With r²SCAN, we obtain for AlTlSe2 in I4/mcm a calculated direct band gap of 0.94 eV. Calculations on MgEr2Se4 in Pnma with HSE06 (remark: 4f levels left out) yield a calculated direct band gap of 2.89 eV and a calculated E_gap with SO coupling of 2.75 eV. With HSE06, we obtain for ZnAg2SiTe4 in I-4 a calculated direct band gap of 1.56 eV and a calculated E_gap with SO coupling of 1.34 eV. Calculations on rutile TiO2 in P42/mnm (no spin) with r2SCAN+rVV10 yield a calculated direct band gap of 2.21 eV. In experiments on TiO2 (rutile, P42/mnm), the smallest direct gap is 3.2 eV. Calculations on Al2GeO5 in Pnnm with HSE06 yield a calculated direct band gap of 5.74 eV, a calculated E_gap with SO coupling of 5.74 eV, a density of 3.80 g cm⁻³ and a signed distance to the hull of all other phases (positive above) of 9 meV per atom. With HSE06, we obtain for ZnMgLi2N2 in P-4m2 a calculated direct band gap of 2.78 eV, a density of 3.70 g cm⁻³ and a signed distance to the hull of all other phases (positive above) of 2 meV per atom. With HSE06, we obtain for Mg2GeSiN4 in Pmn21 a calculated direct band gap of 4.00 eV, a density of 3.85 g cm⁻³ and a signed distance to the hull of all other phases (positive above) of 54 meV per atom. With HSE06, we obtain for Sm2BaTe4 in Pnma (remark: 4f levels left out) a calculated direct band gap of 1.41 eV and a calculated E_gap with SO coupling of 1.20 eV. With HSE06, we obtain for orthorhombic SnCaO3 a calculated direct band gap of 4.37 eV and a calculated E_gap with SO coupling of 4.28 eV. In the lab, SnCaO3 (Pnma) shows a band gap of 4.4 eV (powder, diffuse reflectance). Calculations on BiAlCdTe in R3m with HSE06 yield a calculated direct band gap of 0.56 eV and a calculated E_gap with SO coupling of 0.00 eV. With HSE06, we obtain for Sr2PdO3 in Immm a calculated direct band gap of 2.29 eV and a calculated E_gap with SO coupling of 2.04 eV. With HSE06, we obtain for Cd3Cs2Te4 in Ibam a calculated direct band gap of 2.49 eV. In experiments on Cd3Cs2Te4 (Ibam), the band gap is 2.45 eV (single crystal, direct, undoped).